Computed values

At the GGA-PBEsol level, ordered Sc₀.₅Al₀.₅N (space group #166) (remark: without LO-TO splitting) shows a highest Γ-point phonon frequency of 680 cm⁻¹.

At the DFT-LDA level, Fe1 S1 (space group #129) (remark: without LO-TO splitting) shows a highest Γ-point phonon frequency of 433 cm⁻¹.

At the SevenNet-0 (machine-learned potential) level, Fe2 Ni1 Ru1 (space group #166) (remark: without LO-TO splitting) shows a highest Γ-point phonon frequency of 363 cm⁻¹.

According to DFT-LDA, zircon-type YPO₄ ([100]–[001] shear strain: +6.75%) (remark: without LO-TO splitting) has a highest Γ-point phonon frequency of 1068 cm⁻¹. As measured, unstrained YPO4 (I41/amd) has a highest zone-centre phonon of 1058 cm⁻¹ (Raman).

At the PET-MAD-S 1.6+D3(BJ) (machine-learned potential) level, As2 In1 K2 Na1 (space group #72) (fixed K₂NaGaAs₂ cell) (remark: without LO-TO splitting) shows a highest Γ-point phonon frequency of 236 cm⁻¹.

According to SevenNet-0 (machine-learned potential), ordered HfSnS₃.₅Se₀.₅ (space group #8) (remark: without LO-TO splitting) has a highest Γ-point phonon frequency of 299 cm⁻¹.

According to GGA-PBEsol, Al3PAs2 (space group Imm2) (remark: without LO-TO splitting) has a highest Γ-point phonon frequency of 417 cm⁻¹.

At the GGA-PBEsol level, LaNaOS (space group P4/nmm) (remark: without LO-TO splitting) shows a highest Γ-point phonon frequency of 478 cm⁻¹.